With HSE06+D3, we obtain for KLi2TaTe4 [I-42m] a heat of formation of -0.69 eV/atom.
With Eliashberg theory (on r²SCAN's linear response, with PBEsol's spin-orbit correction), we obtain for Lu4Mo5Re3 [R-3m] (spin-orbit: if heavy) a r2SCAN superconducting coherence length in the clean limit, including any spin-orbit correction of 1550 nm and an electron–phonon coupling constant times mean square phonon energy of 126 meV².
With Boltzmann equation in PET-MAD, on a structure that the potential relaxed and DFT didn't, we obtain for CuPd4O5 [Ama2] (temperature: 300) a MLIP-BTE ⟨κ_lat⟩ at 300 K of 33.46 W/m-K, a κL along the highest-κL direction (BTE, MLIP, 300 K) of 36.54 W/m-K, a κL along the lowest-κ direction at 300 K (MLIP, BTE) of 30.09 W/m-K, a lattice thermal conductivity anisotropy ratio κ_max/κ_min at 300 K (BTE, machine-learned potential) of 1.21, a MLIP-BTE average κ_lat at 300 K with no isotope scattering of 35.46 W/m-K and a mean ratio of phonon linewidth to phonon frequency at 300 K from the Boltzmann equation with MLIP force constants of 0.61 %.
Calculations on orthorhombic CaMoO3 with r²SCAN+U yield a computed Kane energy EP of the lowest direct interband transition of 0.00 eV, a computed absorption onset relative to the band gap of 0.22 eV, a birefringence at 589 nm of 0.364 and an index of refraction n for 589 nm light of 1.51.
Calculations on LiCo2VO6 [Cmc21] with r²SCAN+U yield a heat of formation of -1.68 eV/atom.
With HSE06 hybrid DFT, we obtain for Al2O(TeO3)2 [P-3m1] a computed band gap of 5.18 eV.
With r²SCAN+rVV10, we obtain for wurtzite InSb [P63mc] a magnetic moment of 0.00 Bohr magnetons per atom.
With r2SCAN meta-GGA, we obtain for MgHf5N6 [C2/m] a density ρ of 12.17 g/cm3, a decomposition energy ΔEd (compound minus competing phases) of 22 meV atom⁻¹, a cohesion energy of 7.02 eV/atom and a DOS at the Fermi level of 0.23 per eV per atom.
Calculations on a (112)-oriented BaPd2Al2 surface [P4/nmm] with r2SCAN meta-GGA yield a surface formation energy of 0.82 J m-2.
With r2SCAN meta-GGA, we obtain for AlSiCN [Pmc21] a maximum directional lattice thermal conductivity at 300 K from the Boltzmann transport equation with r2SCAN of 280.24 W/m-K.
With Meep, on r²SCAN with the gap of HSE06, we obtain for Ba2GaPSe2 [Pnma] a wire-grid polarisation extinction ratio for 248 nm light of 36.5 dB and a wire-grid transmittance T at λ = 248 nm of 43 %.
Calculations on a (010)-oriented CaFeO3 surface [Pnma] with r2SCAN meta-GGA yield a surface formation energy of 1.21 J m-2.
With Boltzmann equation in r²SCAN, we obtain for NaCoMnGeO6 [P312] (temperature: 300) (remark: without scattering by spins) a directionally averaged lattice thermal conductivity κL at 300 K from the r2SCAN phonon BTE of 13.53 W/m-K, a r2SCAN phonon thermal conductivity κph in the direction of poorest heat conduction at 300 K of 1.41 W/m-K and a ratio of the largest to the smallest principal lattice thermal conductivity at 300 K calculated with r2SCAN of 13.9.
With r²SCAN+rVV10, we obtain for a (210)-oriented Cs2NaSbCl6 double perovskite surface [Fm-3m] a surface formation energy of 0.28 J m-2.
Calculations on TaNbMoSi6 [P2/m] with r2SCAN meta-GGA yield a density ρ of 7.05 g/cm3, a decomposition energy ΔEd (compound minus competing phases) of 65 meV atom⁻¹, a cohesion energy of 5.74 eV/atom and a DOS at the Fermi level of 0.26 per eV per atom.
With r²SCAN+U, we obtain for Nd2CuSbO7 [Imma] a bulk modulus B of 171 GPa.
Calculations on SrTa3O8 [Cmmm] with r2SCAN meta-GGA yield a heat of formation of -3.12 eV/atom.
With r2SCAN meta-GGA, we obtain for a (110)-oriented CsRbHfMoN4 surface [P213] an ionisation energy of 3.11 eV.
With r²SCAN+rVV10, we obtain for V2WO8 [Cm] a V/N of 12.8 A^3/atom.
Calculations on Na2CuSb [Cmcm] (temperature: 600, bands: hse06, carriers: holes, doping: 19) with AMSET without the carriers' screening of phonons (r²SCAN's bands fitted to HSE06's, with spin-orbit coupling) yield an AMSET hole drift mobility at T = 600 K of 24 cm²/Vs, a hole mobility μh at 600 K along the second-highest-mobility axis (AMSET) of 31 cm²/Vs, a relative contribution of polar optical phonons to hole scattering in the pure crystal at 600 K of 99 %, an intrinsic hole–polar-phonon scattering rate at 600 K of 127.9 per ps, a hole drift mobility μ computed using AMSET at a carrier density of 10¹⁹ cm⁻³ and 600 K of 22 cm²/Vs and an electrical conductivity σ computed with AMSET for 10¹⁹ cm⁻³ hole doping at 600 K of 34 S/cm.
Calculations on a (010)-oriented K2SnSi3O9·H2O surface [P212121] with r2SCAN meta-GGA yield a surface formation energy of 0.82 J m-2.
Calculations on Sr5Ta4O15 [P-3m1] with HSE06, of the electrons alone, at long wavelengths yield a Δn of 0.089 and a refr. index of 2.000.
Calculations on Mg2TaN3 [Cmc21] with r2SCAN meta-GGA yield a high-frequency dielectric constant ε∞ (r2SCAN) of 4.89.
With r²SCAN+U, we obtain for CaNi3CoO8 [R-3m] a density ρ of 4.49 g/cm3, a decomposition energy ΔEd (compound minus competing phases) of 52 meV atom⁻¹ and a DOS at the Fermi level of 0.33 per eV per atom.
With HSE06+D3, we obtain for GaS [C2/m] a computed smallest direct band-gap energy Eg,dir of 3.00 eV and a density ρ of 3.98 g/cm3. In experiments on GaS (P63/mmc), the smallest direct gap is 3.05 eV. In experiments on GaS (hexagonal (lamellar), P63/mmc), the density is 3.86 g/cm³.
With HSE06 hybrid DFT, we obtain for NaZn2AlTe4 [I-42m] a computed band gap of 2.17 eV.
Calculations on Cs4Te3SeS2 [Pm] with DD-r²SCANH with spin-orbit coupling yield a computed band gap of 2.02 eV.
With r2SCAN meta-GGA, we obtain for a (113)-oriented Pd5InAs surface [P4/mmm] a workfunction of 4.76 eV.
With HSE06 hybrid DFT, we obtain for rhombohedral K2Sn2O3 [R-3m] a computed smallest direct band-gap energy Eg,dir of 1.64 eV.
Calculations on CaLu3CO3 [R3m] with r2SCAN meta-GGA yield a heat of formation of -2.53 eV/atom.
With r²SCAN+rVV10, we obtain for KAsS2 [C2/c] a magnetic moment of 0.00 Bohr magnetons per atom.
Calculations on LiSbSe2 [Fd-3m] with r2SCAN meta-GGA yield a V/N of 23.2 A^3/atom.